1. rhombohedral LiNbO3 [R3c, rhombohedral]: PW91 theoretical VBM–CBM gap 3.52 eV [measured: band gap = 4.09 eV (UV absorption edge)]